{"compound": "chromium(III) tantalate", "space_group": "I4₁md", "system": "+1.6% biaxial strain in the (110) plane", "expt.": "unstrained CrTaO4 (alloy, P42/mnm): band gap = 2.82 eV (UV-vis diffuse reflectance)", "method": "vdW-DF-C09", "calculated bandgap energy [eV]": 0.88}